Calculated properties

Calculations on PtRuW$_{2}$ (Pmmm) with r2SCAN+rVV10 yield an atomic volume of 14.8 Å³/atom.
Calculations on Cu$_{3}$AgRh$_{2}$ (P4/mmm) with AM05 yield an atomic volume of 13.0 Å³/atom.
With HSE06, we obtain for HgBe$_{3}$S$_{3}$Se (P3m1) an atomic volume of 17.5 Å³/atom.
Calculations on WP (I41md) with BEEF-vdW yield an atomic volume of 14.7 Å³/atom. Measurements on WP (Pnma) find a volume of 14.39 Å³/atom (diffraction).
With vdW-DF-C09, we obtain for NiPd$_{7}$ (Fm-3m) (remark: doubtful: the run may have ended in a false, metastable or unconverged electronic or spin state) an atomic volume of 14.1 Å³/atom.
Calculations on VMoF6 (R-3) (+2.25% uniaxial strain along [11-20]) with HSE06 yield an atomic volume of 14.3 Å³/atom.
With r2SCAN+rVV10, we obtain for TiSnTe4 (P3m1) (+0.75% biaxial strain in the (0001) plane) an atomic volume of 30.6 Å³/atom.
With r2SCAN+rVV10, we obtain for Pt3GeSi2 (Cm) an atomic volume of 16.1 Å³/atom.
Calculations on α-Ti (P6$_{3}$/mmc) (-0.5% uniaxial strain along [11-20]) with LDA yield an atomic volume of 16.2 Å³/atom. When unstrained Ti (P63/mmc) is measured, the volume is 17.66 Å³/atom (diffraction).
With HSE06, we obtain for ZnFeLu$_{2}$O$_{6}$ (R-3) an atomic volume of 10.8 Å³/atom.
Calculations on SrCa2O3 (Immm) with r2SCAN+D4 yield an atomic volume of 15.7 Å³/atom.
Calculations on In$_{7}$PSb$_{6}$ (I-4m2) with SOGGA11 yield an atomic volume of 34.4 Å³/atom.